Calculated properties

compound; space group; system; experimental value; theory; remark; result
MoSeTe; P-3m1; nanosheet, 2 layers; -; DFT (LDA); -; computed minimum direct energy gap 1.354 eV
Ti3TaO8; Pmmm; -; -; DFT-r2SCAN; -; ΔHf -3.25 eV atom⁻¹
Ge2Si; P3m1; V_Si⁰ defect (site 2 of 2), 24-atom cell; -; DFT-PBE; -; "total spin magnetic moment of the cell 0.097 μB; max. atomic spin moment ms 0.007 μB"
MoSSe; P-6m2; Cl_Se defect, 1 in 8; -; r2SCAN+rVV10; -; substitutional energy 0.55 eV
bromellite (beryllium monoxide); -; (10-10) surface plane, 4.7 Å film; BeO (P63mc): electron affinity 1.5 eV; DFT-PBEsol; -; CBM depth below vacuum 1.44 eV
PtHfS4; P2/m; nanosheet, 3 layers; -; optB86b-vdW; doubtful: the cells may differ in a second way, such as a distortion that only some of them made, so their differences needn't come from the stated change; CBM depth below vacuum 5.32 eV
GaInAsSb; P3m1; (11-20) surface plane, 6.6 Å film; -; DFT-PBE; -; surface formation energy 0.29 J/m2
marcasite iron ditelluride; -; (001) surface plane, 11.5 Å film; -; DFT (LDA); doubtful; DOS near EF (about ±0.2 eV) 0.806 states/eV per atom
ordered MoSe0.75Te1.25; Pm; -; -; DFT-r2SCAN; -; DOS near EF (about ±0.4 eV) 0.310 states/eV per atom
GeSSe; C2; -; -; PBE0@PBE; -; "computed max. energy gap near EF 3.232 eV; computed HOMO-LUMO energy gap ΔEHL 3.232 eV"
alpha-trisilicon tetranitride; P31c; O_N defect (site 4 of 4), 1 in 16; -; DFT-PBEsol; -; "lattice parameter a 7.801 Å; unit-cell parameter c 5.636 Å; average distance from the dopant site to its 3 nearest neighbors 1.804 Å; lattice volume change on a per-atom basis 0.713 %"
AlIn2Sb3; I-4m2; (100) surface plane, 4.6 Å film; -; DFT (LDA); -; computed minimum direct energy gap 1.092 eV
germanium; -; -; Poisson's ratio 0.27 (diamond, 300 K), longitudinal speed of sound 5400 m/s, transverse speed of sound 3.1 km/s (293 K), Debye temperature 374 K (pure); GFN1-xTB (tight binding); -; "isotropic Poisson ratio (VRH) 0.292; polycrystalline longitudinal sound velocity 4.805 km/s; transverse sound velocity vt of the polycrystalline aggregate 2.605 km/s; Debye temperature ΘD from the average sound velocity 298.4 K"
ordered GaSe0.625Te0.375; -; nanosheet; -; PBEsol+D3(BJ); doubtful; CBM depth below vacuum 3.81 eV
α-tin(II) oxide; P4/nmm; -; volume 17.48 Å³/atom (diffraction); r2SCAN+D3(BJ); -; average volume per atom 17.2 Å³/atom
gallium monoarsenide; -; (110) surface plane, 12.1 Å film; bulk GaAs (F-43m): band gap 1.42 eV (300 K, bulk); HSE06@PBE; -; computed minimum direct energy gap 1.715 eV